DFT results

Al4PdLaGe2 (space group R-3m, #166); SevenNet-l3i5 (machine-learned potential); volume per atom: 20.8 Å³ per atom
Ti2TaNbCu8 (space group C2/m); r²SCAN+D3(BJ)-ATM; volume per atom: 13.1 Å³ per atom
Al2Ag2TeSe3 (space group Pm, #6); GGA-PBEsol; volume per atom: 25.8 Å³ per atom
zinc-blende BeS (space group F-43m, #216); r²SCAN+D3(BJ); volume per atom: 14.3 Å³ per atom
Sn2OFBr (space group Cmme, #67); SevenNet-l3i5+D3(BJ) (machine-learned potential); volume per atom: 20.1 Å³ per atom
ZnTiSc2C (space group P4/mmm, #123); GGA-PBEsol; volume per atom: 16.3 Å³ per atom
Al8Ti3Y (space group R3m, #160); r²SCAN+SOC; volume per atom: 17.0 Å³ per atom
MnP-type WP (space group Pnma), -2% biaxial strain in the (010) plane; PET-OMat-S (machine-learned potential); volume per atom: 14.4 Å³ per atom; vs observed: unstrained WP (Pnma): volume 14.39 Å³/atom (diffraction)
GaAgMg2Te4 (space group I-42m, #121), uniaxial [001] strain of +1.5%; HISS; volume per atom: 32.1 Å³ per atom
Pb3Si5 (space group Pmm2, #25); r²SCAN; volume per atom: 26.7 Å³ per atom
SnCdPb2Te4 (space group P4mm, #99), biaxially strained by -0.8% in the (110) plane; r²SCAN+SOC; volume per atom: 32.1 Å³ per atom
HgBaNaSb (space group F-43m, #216); PET-OMAD-S (machine-learned potential); volume per atom: 31.1 Å³ per atom